Simulation summary

rVV10 run on hexagonal BN, under biaxial strain of +2.4% in the (0001) plane, other dimensions fixed finished: theoretical band-gap energy = 3.34 eV; vs experiment: unstrained BN (hexagonal (α-BN), P63/mmc): band gap 6.0 eV (approximate)
GGA-PBEsol run on tetragonal HfGeO4 (I-4m2) finished: harmonic average of the effective mass of holes over crystal directions = 3.719 m₀
GGA-PBE run on orthorhombic Zr3ZnN (Cmcm) finished: enthalpy of formation = -0.92 eV atom⁻¹
PW91 run on CdF2, freestanding sheet, +2% equibiaxial in-plane strain finished: strain energy = 5.824 meV/atom, average in-plane stress σ2D (+ tensile, − compressive) = 1.220 N/m
PBE0@PBE run on InAl3As4 (Pm) finished: theoretical Eg^dir = 2.593 eV
GGA-PBE run on CuInCr4S8 (F-43m) finished: enthalpy of formation = -0.69 eV atom⁻¹
GGA-PBEsol run on C15 HfW2 (Fd-3m) finished: theoretical band-gap energy = 0.00 eV
rev-vdW-DF2 run on rhombohedral MnPSe3 (R-3), pressure: 4 GPa finished: a = 6.219 Å, c lattice constant = 18.45 Å, ρ = 5.205 g/cm3, ⟨dNN⟩ = 2.299 Å, shortest P–neighbor distance in the first coordination shell = 2.213 Å, longest center-to-vertex distance in the P coordination polyhedron = 2.218 Å; vs experiment: MnPSe3 (rhombohedral layered van der Waals, R-3) at ambient pressure: a = 6.387, c = 19.996 Å (hexagonal setting, diffraction)